First-principles data

* Y8As3PSe4 in R-3m: r2SCAN meta-GGA ε′(633 nm) 2.6, imaginary part of the dielectric function at 633 nm 1.2
* monoclinic Cs2BH4 in No. 11: r²SCAN+rVV10 ħω_p (intraband, unscreened) 1.89 eV, unscreened plasma energy (minimum over polarisation directions) 0.22 eV, ħω of the lowest plasmon 1.65 eV, interband threshold energy Eib 6.75 eV, width of the transparent region above the plasmon frequency 5.10 eV, LSPR quality factor −ε′/ε″ (λ = 633 nm) 0.01
* monoclinic Zr2RhGe2 in No. 12: r2SCAN meta-GGA 400–700 nm absorption cross section per volume of a sphere in water in the small-particle limit 13 μm²/μm³, 700–1350 nm absorption cross section per volume of a sphere in water in the small-particle limit 4.8 μm²/μm³
* Sc5RuIr4 in P4/mmm: r2SCAN meta-GGA modulus of elasticity in shear 85.5 GPa, elastic modulus (E) 221 GPa, ν 0.29, density ρ 11 g/cc, bulk modulus B 176 GPa, universal elastic anisotropy (AU) 0.00
* tetragonal K2AgNbO4 in No. 82: r²SCAN with spin–orbit coupling energy separation of the spin-split valence bands 0.00 meV, spin-splitting energy ΔE (CB) 0.00 meV
* triclinic Rb4CmF10 in No. 2: r2SCAN meta-GGA F–F nearest-neighbor distance 2.00 Å, Cm–F nearest-neighbor distance 2.14 Å, NN Rb–F separation 2.73 Å
* trigonal Mo2PtC in No. 164: r2SCAN meta-GGA electric field gradient Vzz at Mo 3.05 ×10²¹ V/m², (Vxx − Vyy)/Vzz at the Mo site 0.00, unsigned quadrupole coupling constant (QCC) of Mo 1.62 MHz, highest pure quadrupole resonance frequency of molybdenum 0.487 MHz, electric field gradient Vzz at C 0.26 ×10²¹ V/m², (Vxx − Vyy)/Vzz at the C site 0.00
* orthorhombic KPdUSe3 in No. 63: r²SCAN+rVV10 shifted to the HSE06 gap refractive index n along [100] at λ = 589 nm 2.35, nb(589 nm) 2.71, refractive index along the c axis at 589 nm 1.64
* rhombohedral SrPdCuZn in No. 160: r2SCAN meta-GGA volume 21.4 A^3/atom
* tetragonal NbFeGe in No. 129: r2SCAN meta-GGA average atomic basin volume of niobium from Bader analysis 15.4 Å³, average atomic basin volume of iron from Bader analysis 11.9 Å³, average atomic basin volume of germanium from Bader analysis 17.4 Å³
* monoclinic Ba3In4Ge2 in No. 12: r2SCAN meta-GGA 400–700 nm absorption cross section per volume of a sphere in water in the small-particle limit 14 μm²/μm³, 700–1350 nm absorption cross section per volume of a sphere in water in the small-particle limit 5.7 μm²/μm³
* orthorhombic La4PdAg3 in No. 25: r2SCAN meta-GGA B0 54 GPa
* KAu(SeO4)2 in C2/m: r2SCAN meta-GGA oxygen 2p occupation number per atom 4.8, occupied O 2p band center relative to the valence band maximum -2.50 eV
* tetragonal tin monosulfide (SnS) in No. 87: r²SCAN+rVV10 shifted to the HSE06 gap long-wavelength limit of the optical refractive index n∞ 2.92, high-frequency dielectric constant ε∞ 8.55, refractive index at 589 nm 3.57, double refraction at long wavelengths 0.260, birefringence at 589 nm 0.662, threshold energy for direct absorption of 1 per micrometer 1.93 eV [measured: SnS (Pnma): electronic permittivity = 19 (single crystal, along b, 300 K, oscillator fit to polarised far-infrared reflectivity); SnS (orthorhombic): refractive index = 3.6 (single crystal, infrared, extrapolated to zero wavelength, excluding lattice and free-carrier parts, infrared reflection)]
* monoclinic Sr2AcPaO6 in No. 14: r²SCAN with spin–orbit coupling energy separation of the spin-split valence bands 0.00 meV, linear spin-splitting coefficient for holes 0.00 eV Å, spin-splitting energy ΔE (CB) 0.00 meV, linear spin-splitting coefficient of the conduction band 0.00 eV Å
* Li2CaOsO6 in P21/c: r2SCAN meta-GGA NN Os–O separation 1.83 Å, NN Li–O separation 1.98 Å, NN Ca–O separation 2.25 Å
* cubic SrLaAgSn in No. 216: r2SCAN meta-GGA NN La–Ag separation 3.40 Å, NN Sr–Ag separation 3.40 Å, NN Sr–Sn separation 3.40 Å
* C14H11ClN2O4S in P21: r²SCAN with spin–orbit coupling energy separation of the spin-split valence bands 0.00 meV, spin-splitting energy ΔE (CB) 0.00 meV
* monoclinic C16H14OS in No. 7: r²SCAN+rVV10 effective mass of electrons at an angle of 3° to the normal of the (100) plane 2.4 m_e, electron effective mass along [010] 7.1 m_e, conduction-band effective mass at 3° from the c axis 33 m_e
* tetragonal SrMgSbF in No. 129: r2SCAN meta-GGA mean Bader effective charge QB of Sr 1.62 e, mean Bader effective charge QB of Mg 1.55 e, mean Bader effective charge QB of Sb -2.28 e, mean Bader effective charge QB of F -0.89 e
* monoclinic Ce2NpHfN4 in No. 10: r2SCAN meta-GGA net magnetization 0.00 μ_B/atom
* zircon-type cerium vanadate: HSE06 hybrid DFT maximum absolute site-projected moment within Ce spheres 0.95 μB
* Hf3ZrAl8 in P3m1: r2SCAN meta-GGA plasma frequency ωp 2.07 eV, root-mean-square Fermi velocity 2.99 ×10⁵ m/s, ρλ 42.1 ×10⁻¹⁶ Ω m², smallest principal plasma frequency 1.97 eV, ħω_p (max) 2.26 eV, electrical resistivity times electron mean free path (ρ·λ) for transport along the best axis 41.5 ×10⁻¹⁶ Ω m²
* tetragonal RbK2OBr in No. 123: r²SCAN+rVV10 electron DOS effective mass 0.38 m_e, effective conduction band density of states (300 K) 5.9e+18 per cm³, energy separation to the next conduction band 1.37 eV, effective mass (holes) 1.3 m_e, valence-band density-of-states effective mass 2.7 m_e, effective density of states in the valence band at room temperature 1.1e+20 per cm³